monoclinic Nb<sub>2</sub>K<sub>3</sub>AsSe<sub>11</sub> in Cc; r2SCAN+D3; calculated E<sub>gap</sub> 1.45 eV
CaGeO<sub>3</sub> perovskite in Pnma; HSEsol; calculated E<sub>gap</sub> 4.17 eV
cubic Bi<sub>12</sub>GeO<sub>20</sub> in I23, r2SCAN-optimized structure; r2SCANh; calculated E<sub>gap</sub> 3.60 eV [lab value: band gap 3.2 eV]
monoclinic Ti<sub>3</sub>Na<sub>2</sub>O<sub>7</sub> in P2<sub>1</sub>/m; HSEsol; calculated E<sub>gap</sub> 4.91 eV [lab value: optical gap 3.7 eV (pristine, undoped, UV-vis diffuse reflectance)]
tetragonal Hg<sub>6</sub>Cs<sub>2</sub>S<sub>7</sub> in P4<sub>2</sub>nm, based on the r²SCAN-rVV10 crystal structure; G0W0 from r2SCAN, plus r2SCAN's shift by spin-orbit coupling; calculated E<sub>gap</sub> 1.72 eV [lab value: band gap 1.61 eV]
EuMg2Sb2 in P-3m1; DFT-r2SCAN; calculated E<sub>gap</sub> 0.19 eV
orthorhombic HgBa<sub>2</sub>S<sub>5</sub> in Pnma, based on the r²SCAN-rVV10 crystal structure; r2SCANh; calculated E<sub>gap</sub> 2.57 eV
orthoferrite FeYbO<sub>3</sub> in Pnma; r2SCAN+U; calculated E<sub>gap</sub> 0.50 eV [lab value: optical gap 2.1 eV (orthorhombic)]
kyawthuite (BiSbO<sub>4</sub>); rVV10; calculated E<sub>gap</sub> 2.36 eV
orthorhombic Fe<sub>4</sub>O<sub>5</sub> in Cmcm; r2SCAN+U; calculated E<sub>gap</sub> 0.96 eV
cubic MgS in F-43m, r2SCAN-optimized structure; G0W0 from r2SCAN; calculated E<sub>gap</sub> 5.58 eV
orthorhombic BiSeI in Pnma, based on the r²SCAN-rVV10 crystal structure; B3LYP (remark: it relaxed far from the starting structure); calculated E<sub>gap</sub> 2.53 eV [lab value: band gap 1.29 eV (powder, diffuse reflectance)]
orthorhombic Sn<sub>2</sub>Ga<sub>2</sub>S<sub>5</sub> in Pna2<sub>1</sub>, r2SCAN-optimized structure; HISS; calculated E<sub>gap</sub> 2.57 eV [lab value: Sn2Ga2S5 (orthorhombic): band gap 2.14 eV]
tetragonal CuAs<sub>2</sub>O<sub>4</sub> in P4<sub>2</sub>/mbc; B3LYP; calculated E<sub>gap</sub> 3.44 eV
alpha-alane (AlH<sub>3</sub>); DFT (LDA); calculated E<sub>gap</sub> 2.33 eV [lab value: optical gap 3.72 eV (powder, UV-vis diffuse reflectance absorption edge)]
orthorhombic NbCuK<sub>2</sub>S<sub>4</sub> in Fddd, based on the r²SCAN-rVV10 crystal structure; PBEsol-1/2; calculated E<sub>gap</sub> 2.78 eV
Sr2YbNbO6 in P21/c; PBE0; calculated E<sub>gap</sub> 5.70 eV
tetragonal scheelite BiVO4 in I41/a, on the r2SCAN structure; PBEsol with its own U and V; calculated E<sub>gap</sub> 3.04 eV
geikielite (TiMgO<sub>3</sub>); r2SCAN0; calculated E<sub>gap</sub> 6.50 eV [lab value: band gap 3.7 eV (geikielite)]
KEuGeS4 in P21; r2SCANh; calculated E<sub>gap</sub> 0.56 eV [lab value: band gap 1.71 eV]
monoclinic AuRbCl<sub>4</sub> in C2/c, based on the r²SCAN-rVV10 crystal structure; G0W0 from PBE; calculated E<sub>gap</sub> 4.01 eV [lab value: optical gap 2.37 eV (layered ABX4 type, monoclinic, powder absorption spectroscopy)]
rock-salt SrS, based on the r²SCAN-rVV10 crystal structure; evGW0; calculated E<sub>gap</sub> 4.60 eV [lab value: band gap 4.1 eV]
NiSO4 in Cmcm; DFT-r2SCAN; calculated E<sub>gap</sub> 2.73 eV
tetragonal CsAuBr3 perovskite in I4/mmm, tetragonal, geometry optimized at the r²SCAN+rVV10 level; PBE0; calculated E<sub>gap</sub> 1.26 eV [lab value: band gap 1.6 eV]